First-principles data

NaBiW2O8 (I-4) by DD-r²SCANH+SOC → calculated minimum direct band gap 4.829 eV; vs experiment: NaBiW2O8 (alloy, I41/a): band gap = 3.6 eV (10 K, optical transmission)
LaGeNO$_{2}$ (Imma) by BLYP → calculated minimum direct band gap 1.024 eV
quartz (SiO$_{2}$) (P3$_{2}$21), under 12 GPa pressure by DD-RSH-CAM → calculated minimum direct band gap 11.48 eV; vs experiment: SiO2 (P42/mnm) at ambient pressure: optical gap = 8.75 eV (single crystal, 290 K, optical absorption threshold)
RbIBr$_{2}$ (P6$_{3}$/mmc) by rSCAN → calculated minimum direct band gap 2.197 eV
ZnCdMg$_{2}$O$_{4}$ (R3m), uniaxial [0001] strain of +3%, laterally clamped by HSE06 → calculated minimum direct band gap 2.818 eV
SrZnO2 (Pnma), at 12 GPa by DD-r²SCANH → calculated minimum direct band gap 5.014 eV; vs experiment: SrZnO2 (Pnma): band gap = 3.95 eV (nanostructure, optical absorption edge)
Cd3Zn3SeTe5 (P3m1) by GLLB-SC → calculated minimum direct band gap 0.810 eV
Ba2HgO2Cl2 (C2/m), on the lattice of Sr2HgO2Cl2 by HSE06 → calculated minimum direct band gap 5.486 eV
MgS$_{2}$ (Pnnm) by HSE06 → calculated minimum direct band gap 3.127 eV
Al$_{2}$GeSe (I$\bar{4}$2d), biaxially strained by +1% in the (001) plane by PBEsol → calculated minimum direct band gap 1.249 eV
GaSi$_{3}$C$_{3}$N (Pm) by B3PW91 → calculated minimum direct band gap 4.671 eV
HfCs$_{2}$Se$_{3}$ (Cmcm) by DD-r²SCANH → calculated minimum direct band gap 3.336 eV
Hg$_{4}$PbSe$_{4}$Te (I$\bar{4}$m2), constrained to the CdHg$_{4}$Se$_{4}$Te lattice by evGW0@r²SCAN → calculated minimum direct band gap 0.411 eV
MgSrC$_{2}$O$_{6}$ (R$\bar{3}$), biaxially strained by -2% in the (0001) plane by r2SCAN → calculated minimum direct band gap 6.017 eV
Ga$_{2}$Al$_{3}$InN$_{6}$ (Cm), biaxially strained by -1.5% in the (001) plane by PBEsol → calculated minimum direct band gap 2.485 eV
In$_{3}$AlAsSb$_{3}$ (Pmm2) by HISS+SOC → calculated minimum direct band gap 0.693 eV, hole effective mass (harmonic mean over directions) 0.102 m_e
COS (R3m), under 4.5 GPa pressure by HSE06+D3 → calculated minimum direct band gap 5.667 eV
Zn$_{2}$As$_{2}$O$_{7}$ (C2/c) by DD-RSH-CAM+SOC → calculated minimum direct band gap 6.484 eV
AgYSr$_{2}$Se$_{4}$ (P2/m), under 2 GPa pressure by HSE06 → calculated minimum direct band gap 2.101 eV
ZnHg3S4 (Amm2), on the lattice of ZnHg3Se4 by mBJ → calculated minimum direct band gap 1.056 eV
double antiperovskite Li$_{6}$OSI$_{2}$ by mBJ → calculated minimum direct band gap 4.983 eV
Mg2ZnCdSe4 (Cm), +1% biaxial strain in the (010) plane by LDA+U → calculated minimum direct band gap 1.332 eV
Zn5S4Te (R3m), at 4.5 GPa by r2SCAN → calculated minimum direct band gap 0.827 eV
Mg7S2Se3Te2 (R3m), +2% biaxial strain in the (0001) plane by HSE06 → calculated minimum direct band gap 2.333 eV
Na2TlSbSe4 (I-42m) by HSE06 → calculated minimum direct band gap 2.625 eV
CH$_{5}$NO$_{2}$ (Pc), under 1 GPa pressure by r²SCAN+D3(BJ)-ATM → calculated minimum direct band gap 5.011 eV
ZnMgSSe (R3m), biaxially strained by -2.4% in the (10$\bar{1}$0) plane by HSE06 → calculated minimum direct band gap 3.042 eV
Zn$_{2}$HgMgS$_{4}$ (I$\bar{4}$2m) by HSE06 → calculated minimum direct band gap 2.678 eV
In$_{3}$ScO$_{6}$ (R3) by DD-RSH-CAM → calculated minimum direct band gap 4.918 eV
Zn6S3Se2Te (R3m) by PBE0-1/3 → calculated minimum direct band gap 2.484 eV
PbBi2SnO6 (R3) by LDA → calculated minimum direct band gap 2.190 eV
Al$_{2}$Se$_{5}$ (I4/m) by SOGGA11-X → calculated minimum direct band gap 4.111 eV